DFT results

compound	space group	case	theory	remark	result	measured
BiCdO$_2$Cl	P2$_1$/m	-	r²SCAN+rVV10	-	magnetic moment per atom 0.0 μB per atom	-
AuBeAl	F$\bar{4}$3m	-	r²SCAN	-	E$_{form}$ -0.2 eV/atom	-
NaFe$_3$(SO$_4$)$_2$(OH)$_6$	R$\bar{3}$m	-	r²SCAN	the magnetic order is undecided	max. atomic moment 3.95 μB; saturation magnetic polarisation J$_s$ 0.23 T; E(lowest non-FM order) − E(FM) -106 meV per magnetic atom	-
BaBe2Si2	I4/mmm	-	GGA-PBE	-	computed electronic band gap 0.0 eV	-
CsInBr2	Pmc21	-	r²SCAN+rVV10	-	cell volume per atom 36 Å3/atom	-
K$_2$SnS$_3$ (potassium trithiostannate)	C2/m	-	r²SCAN	-	cell volume per atom 31 Å3/atom	-
YNi$_4$Al$_8$	I4/mmm	-	GGA-PBE	-	E$_{form}$ -0.6 eV/atom	-
TaTcTe4	Pmma	-	r²SCAN+rVV10	-	computed electronic band gap 0.3 eV	-
TlCoBr$_3$	R$\bar{3}$c	-	r²SCAN+rVV10	-	cell volume per atom 26 Å3/atom	-
VRh$_3$	P6$_3$/mmc	-	r²SCAN	-	bulk elastic modulus 279 GPa	-
Sr2LaNbO6	R3	-	r²SCANh	-	cell volume per atom 15 Å3/atom	-
Rb$_3$YCl$_6$	R$\bar{3}$c	-	DD-r²SCANH with spin-orbit coupling	-	minimum direct energy gap less the fundamental gap with the dielectric-dependent hybrid DD-r²SCANH 0.07 eV	-
MoSCl	F$\bar{4}$3m	-	HSE	-	computed electronic band gap 1.8 eV	-
Be$_2$N	Fm$\bar{3}$m	-	GGA-PBE	-	E$_{form}$ 0.2 eV/atom	-
Y$_2$NiCrO$_6$	P2$_1$/c	-	r²SCAN+U	-	max. atomic moment 1.67 μB; saturation magnetic polarisation J$_s$ 0.00 T; E(lowest non-FM order) − E(FM) -7.2 meV per magnetic atom	-
KMn(SO$_4$)$_2$	C2/m	-	r²SCAN+U	-	max. atomic moment 3.45 μB; saturation magnetic polarisation J$_s$ 0.00 T; E(lowest non-FM order) − E(FM) -4 meV per magnetic atom	-
HgGa$_2$CrCl$_8$	P$\bar{4}$	-	r²SCAN+U	-	cell volume per atom 30 Å3/atom	-
GaLaLi₂S₄	I4̄2m	-	r²SCAN	-	cell volume per atom 20 Å3/atom	-
cubic calcium zirconium hexafluoride	Fm$\bar{3}$m	-	HSE	-	computed electronic band gap 9.3 eV	-
TlTe (thallium monotelluride)	I4/mcm	-	r²SCAN+rVV10	-	E$_{form}$ -0.3 eV/atom	-
Pb$_3$ZrF$_{10}$	Cmcm	-	DD-r²SCANH with spin-orbit coupling	-	computed electronic band gap 7.3 eV	-
Mn(BF$_4$)F	P4/n	-	r²SCAN+U+rVV10	-	max. atomic moment 4.12 μB; saturation magnetic polarisation J$_s$ 0.00 T; E(lowest non-FM order) − E(FM) -11 meV per magnetic atom	-
vacancy-ordered double perovskite cesium hexaiodotellurate(IV)	-	-	optB86b-vdW	-	computed electronic band gap 1.1 eV	optical gap = 1.59 eV (UV-vis reflectance)
LuVO3	Pnma	-	r²SCAN+U	-	max. atomic moment 1.52 μB; saturation magnetic polarisation J$_s$ 0.43 T; E(lowest non-FM order) − E(FM) 5 meV per magnetic atom	ordered moment = 1.2 μB (single crystal, for V, single-crystal neutron diffraction and spherical neutron polarimetry)
TlInCl2	Pnma	-	DD-RSH-CAM with spin-orbit coupling	-	computed DD-RSH-CAM minimum direct gap minus fundamental gap 0.10 eV	-
Li$_3$Al$_2$H$_8$(BH$_4$)	P2$_1$/c	-	DD-RSH-CAM	-	computed DD-RSH-CAM minimum direct gap minus fundamental gap 0.02 eV	-
Pr$_3$Tm$_3$AuBi$_2$	P$\bar{6}$2m	-	r²SCAN	4f moments left out	max. atomic moment 0.39 μB; saturation magnetic polarisation J$_s$ 0.21 T; absolute value of the spin polarization at E$_F$ 42 %; E(lowest non-FM order) − E(FM) 25.3 meV per magnetic atom	-
zircon-type ScAsO4	I41/amd	-	r²SCAN	-	theoretical density 4.41 g/cc; energy above the lowest-energy combination of other phases -155 meV per atom	-
YCo$_3$Si$_2$	Imma	no spin	r²SCAN	-	E$_{form}$ -0.6 eV/atom	-
CuAsO4	C2/c	-	r²SCAN	-	E$_{form}$ -0.9 eV/atom	-
SnMo$_6$S$_8$ Chevrel phase	-	-	GGA-PBEsol	-	magnetic moment per atom 0.0 μB per atom	-
Li$_2$NiF$_5$	C2/m	-	r²SCAN+U	-	magnetic moment per atom 0.0 μB per atom	-